{"compound": "monoclinic lanthanum aluminate", "space_group": "P21/m", "method": "PBEsol", "hole mass (harmonic mean over directions) [m_e]": 1.244}
{"compound": "MgCdIn4Se8", "space_group": "F-43m", "method": "r2SCAN", "calculated smallest direct gap [eV]": 1.109}
{"compound": "rhombohedral titanium zirconium selenide TiZr2Se6", "space_group": "R-3", "method": "LDA", "formation energy [eV/atom]": -1.33}
{"compound": "CsCl-type lithium auride", "method": "PBE+D3", "density of states within about 0.2 eV of the Fermi level [states/eV per atom]": 0.265}
{"compound": "cubic lithium tantalum oxide Li5Ta4O8", "space_group": "F-43m", "method": "PBE", "remark": "doubtful: the cells may differ in a second way, such as a distortion that only some of them made, so their differences needn't come from the stated change", "volume [Å³/atom]": 9.5}
{"compound": "tetragonal potassium lanthanum tin oxide KLaSn2O6", "space_group": "I-42m", "method": "PBE", "remark": "doubtful", "hole mass (harmonic mean over directions) [m_e]": 1.414}
{"compound": "hexagonal Sn3Ge3N8", "space_group": "P-6", "system": "-2% biaxial strain in the (0001) plane", "method": "PBEsol", "energy relative to the unstrained cell [meV/atom]": 8.179, "mean in-plane stress, positive in tension [GPa]": -4.561}
{"compound": "orthorhombic lanthanum cobalt phosphide LaCoP4", "space_group": "Pbam", "method": "PBE", "formation energy [eV/atom]": -0.53}
{"compound": "monoclinic Mg2GeSiN4", "space_group": "Pc", "system": "+1.5% uniaxial strain along [001]", "method": "PBE", "lattice constant a [Å]": 5.116, "lattice constant b [Å]": 6.544, "lattice constant c [Å]": 5.502, "density [g/cm³]": 3.702, "mean distance to the nearest neighbour [Å]": 1.872, "shortest distance from Ge to its first shell of neighbours [Å]": 1.857}
{"compound": "LiBaPrTeO6", "space_group": "F-43m", "method": "PBE", "formation energy [eV/atom]": -2.21}
{"compound": "chalcopyrite AgAlSe2", "space_group": "I-42d", "system": "at 3 GPa", "method": "PBE", "change in volume [%]": -4.909}
{"compound": "rhombohedral Pb2SeTe", "space_group": "R-3m", "method": "PBE", "volume [Å³/atom]": 32.4}
{"compound": "WTeSe", "system": "2D sheet", "method": "PET-OMat-S (machine-learned potential)", "remark": "without LO-TO splitting", "highest zone-center phonon [cm-1]": 275}
{"compound": "SnZn3Ti4O12", "space_group": "Im-3", "method": "MACE-MPA-0 (machine-learned potential)", "formation energy [eV/atom]": -2.44}
{"compound": "SnTe", "space_group": "F-43m", "method": "PET-OMAD-S (machine-learned potential)", "energy relative to the rocksalt structure [meV/atom]": 361.7}
{"compound": "cubic barium strontium hafnium oxide BaSrHf2O6", "space_group": "Fm-3m", "method": "AM05", "remark": "doubtful: it includes the strain energy of another functional's geometry", "energy relative to the P4/mmm order with 33% unlike pairs [meV/atom]": 3.216}
{"compound": "monoclinic hafnium titanium niobium nitride HfTi2Nb3N6", "space_group": "C2/m", "system": "-2% uniaxial strain along [001]", "method": "SevenNet-0 (machine-learned potential)", "volume [Å³/atom]": 10.7}
{"compound": "rhombohedral gallium aluminum nitride GaAl4N5", "space_group": "R3m", "method": "LDA", "formation energy [eV/atom]": -1.57}
{"compound": "indium(III) telluride", "system": "2D sheet", "method": "WC", "calculated band gap [eV]": 0.00}
{"compound": "trigonal zirconium molybdenum rhenium sulfide ZrMo2ReS8", "space_group": "P3m1", "system": "-1.2% biaxial strain in the (0001) plane", "method": "PBE+D3(BJ)", "volume [Å³/atom]": 17.9}
{"compound": "trigonal dicalcium silicate", "space_group": "P-3m1", "method": "PBEsol", "volume [Å³/atom]": 12.8, "observed": "Ca2SiO4 (P21/c): volume = 12.32 Å³/atom (diffraction)"}
{"compound": "orthorhombic intermetallic TiTaNb2", "space_group": "Pmmm", "method": "PET-OMAD-S (machine-learned potential)", "bulk modulus [GPa]": 141}
{"compound": "orthorhombic hafnium titanium silicide HfTi3Si4", "space_group": "Pmn21", "system": "-1.5% biaxial strain in the (001) plane", "method": "PW91", "volume [Å³/atom]": 15.3}
{"compound": "Li4AgF5", "space_group": "C2/m", "method": "PBEsol", "shortest distance from Li to its first shell of neighbours [Å]": 1.915, "longest distance from Li to its first shell of neighbours [Å]": 2.100}
{"compound": "L10 FeNi", "method": "PW91", "magnetic moment [μB/atom]": 1.64, "observed": "FeNi (alloy, Fm-3m): saturation moment per atom = 1.64 μB (magnetic induction)"}
{"compound": "orthorhombic cesium copper chloride CsCu2Cl3", "space_group": "Cmcm", "system": "+4.5% biaxial strain in the (001) plane", "method": "SevenNet-l3i5 (machine-learned potential)", "energy relative to the unstrained cell [meV/atom]": 4.839, "mean in-plane stress, positive in tension [GPa]": 0.609}
{"compound": "monoclinic Al5PAs2Sb2", "space_group": "Cm", "system": "-2.4% uniaxial strain along [001]", "method": "PBE+D3(BJ)", "calculated smallest direct gap [eV]": 1.148}
{"compound": "monoclinic intermetallic Pt3Cd3Sn2", "space_group": "Pm", "system": "-3% biaxial strain in the (001) plane, other dimensions held", "method": "MACE-MPA-0 (machine-learned potential)", "remark": "doubtful: it relaxed to a cell whose proportions differ from the given one's by over 8%", "energy relative to the unstrained cell [meV/atom]": 25.54, "mean in-plane stress, positive in tension [GPa]": -7.305}
{"compound": "orthorhombic MnOTe", "space_group": "Imm2", "system": "+2% biaxial strain in the (001) plane", "method": "PBE", "calculated band gap [eV]": 0.00}
{"compound": "orthorhombic intermetallic BeVMn", "space_group": "Ama2", "system": "+1.5% biaxial strain in the (001) plane", "method": "CHGNet 0.3.0 (machine-learned potential)", "volume [Å³/atom]": 10.8}
{"compound": "cubic lanthanum hexaboride", "space_group": "Pm-3m", "method": "PBE", "formation energy [eV/atom]": -0.54, "observed": "formation enthalpy = -400.4 kJ/mol (298 K, solution calorimetry in Pt)"}
{"compound": "tetragonal cobalt palladium germanide CoPdGe", "space_group": "P4/nmm", "system": "on the lattice of IrPdGe", "method": "MS2", "magnetic moment [μB/atom]": 0.33}